Computed values

## Al$_3$ScC$_3$ (R3m)
r²SCAN+rVV10 results
calculated band-gap energy: 0.8 eV

## VFeP (F-43m)
HSE06 results
calculated band-gap energy: 1.4 eV

## TiNd$_2$O$_2$N$_2$ (P4$_2$/ncm), ISPIN = 1
r2SCAN results
remark: 4f levels left out
calculated band-gap energy: 0.7 eV

## BiRbF$_6$ (R-3)
r2SCAN results
calculated band-gap energy: 3.9 eV

## SnHgDy$_2$ (Fm-3m)
r2SCAN results
remark: 4f levels left out
calculated band-gap energy: 0.0 eV

## SrRaSb (I4/mmm)
r²SCAN+rVV10 results
calculated band-gap energy: 0.0 eV

## RuGe (Pm-3m)
r2SCAN results
calculated band-gap energy: 0.0 eV
expt.: RuGe (B20 cubic, P213): band gap = 0.15 eV (ceramic, electrical resistivity)

## KMgH3 (Pm-3m)
HSE06 results
calculated band-gap energy: 3.5 eV